Simulation summary

[MVS] FeCo₂Ga₃ in P4/mmm, under biaxial strain of +1% in the (001) plane (remark: doubtful: the cells may be in different spin or electronic states, so their differences needn't come from the stated change): density of states within about 0.2 eV of the Fermi level = 0.767 states/eV per atom, spin polarisation near the Fermi level = -33.73 %, largest spin moment on one atom = 2.269 μB
[optPBE-vdW] K₂CaZrSe₄ in P2/m: volume = 28.5 Å³/atom
[HSE06 hybrid DFT] Sr₂ZnO₃ in P-3m1, using the Ca₂ZnO₃ cell parameters: calculated smallest direct gap = 5.040 eV
[vdW-DF] SrPdAuAsSb in P4/nmm (remark: doubtful: it includes the strain energy of another functional's geometry): formation energy = -0.55 eV/atom
[SevenNet-0 (machine-learned potential)] RbKMg₂BiSb in Pmm2: energy relative to the Imm2 order = -2.009 meV/atom
[HSE06+D3] C₂₀F₁₈ in C2: calculated band gap = 4.46 eV
[DFT (PBEsol)] MgSi₂O₅ in Cmcm: hole mass (harmonic mean over directions) = 2.578 m_e
[r²SCAN+rVV10] CuBi in Pmma: density of states within about 0.2 eV of the Fermi level = 0.306 states/eV per atom
[DFT (PBEsol)] La5OsSe4 in I4/m: formation energy = -1.57 eV/atom
[r²SCANh] xenon(II) fluoride in I4/mmm: calculated smallest direct gap = 4.504 eV
[MACE-MPA-0 (machine-learned potential)] Zn₂Sn₂SiO₈ in C2/m: volume = 13.2 Å³/atom
[HSE06 hybrid DFT] Sr₂NiO₄ in I4/mmm, AFM, alternating (110) planes: largest spin moment on one atom = 0.000 μB
[DFT (PBEsol)] BaNi₄O₇ in P6₃/m, using the BaFe₄O₇ cell parameters: magnetic moment = 0.33 μB/atom
[HSE06+D3(BJ)] C6H21GaN3P in Cc (remark: doubtful: the cell isn't fully relaxed): calculated band gap = 5.92 eV
[SOGGA] ScCr₂Ge₂ in I4/mmm, under biaxial strain of -0.5% in the (001) plane: density of states within about 0.2 eV of the Fermi level = 0.511 states/eV per atom, largest spin moment on one atom = 1.901 μB, energy relative to the unstrained cell = 0.603 meV/atom, mean in-plane stress, positive in tension = -0.940 GPa
[DFT-LDA] Ta₄CdC₂As in P-6m2 (remark: doubtful: it includes the strain energy of another functional's geometry): formation energy = -0.52 eV/atom
[HISS] W3VCrN5 in R3m, on the lattice of Nb3VCrN5: density of states within about 0.2 eV of the Fermi level = 0.350 states/eV per atom
[SevenNet-0 (machine-learned potential)] Zr₃NbFe₂ in P4/mmm (remark: without LO-TO splitting): highest zone-center phonon = 202 cm-1
[r2SCAN meta-GGA] NaLuO₂ in I4₁/amd: volume = 12.8 Å³/atom
[r2SCAN meta-GGA] LiFeHfTiO₆ in R3: largest spin moment on one atom = 4.003 μB
[r2SCAN meta-GGA] γ-manganous sulfide, under an applied pressure of 0.5 GPa (remark: not the ground state): volume = 22.4 Å³/atom [experiment: MnS (F-43m) at ambient pressure: volume 21.95 Å³/atom (diffraction)]
[HSE06 hybrid DFT] TiPtGe in P-43m: calculated band gap = 0.00 eV
[PBEsol+DMFT] PdIn₂F₅ in P4/mmm: largest lasting moment of a d shell in the paramagnet = 1.661 μB, largest instantaneous moment of a d shell = 1.742 μB
[r²SCAN-L] L12 FePd₃ in Pm-3m, under an applied pressure of 5 GPa: density of states within about 0.2 eV of the Fermi level = 0.776 states/eV per atom, spin polarisation near the Fermi level = -54.89 %, largest spin moment on one atom = 3.303 μB [experiment: FePd3 (Pm-3m) at ambient pressure: ordered moment 2.86 μB (for Fe, ordered alloy, neutron diffraction)]
[r²SCAN+rVV10] W4SeTe7 in Pm, +1.6% uniaxial strain along [100]: calculated band gap = 0.81 eV
[HSE06 hybrid DFT] Au₈Zn₃ in C2/m: calculated band gap = 0.00 eV
[DFT (PBEsol)] Pb₂TeSe in Ima2, using the In₂TeSe cell parameters: mean distance to the nearest neighbour = 3.055 Å, mean distance from the Pb site to its first shell of neighbours = 3.313 Å
[PET-MAD-S 1.6 (machine-learned potential)] rhenium triboride in R-3m, +3% biaxial strain parallel to (0001), zero out-of-plane strain: energy relative to the unstrained cell = 32.80 meV/atom, mean in-plane stress, positive in tension = 18.49 GPa
[r2SCAN meta-GGA] CsGeSbI₆ in P-31c: electron effective mass = 0.64 m_e
[MS0] VNi3Se4 in P-42m, +1% biaxial strain in the (001) plane: calculated band gap = 0.00 eV
[MVS] B₅NPSb₃ in Cm: density of states within about 0.2 eV of the Fermi level = 0.033 states/eV per atom
[DFT-LDA] NbVI₆ in P-31m, ε_[11-20] = -0.75%, uniaxial: density of states within about 0.2 eV of the Fermi level = 0.765 states/eV per atom, spin polarisation near the Fermi level = 69.26 %, largest spin moment on one atom = 2.262 μB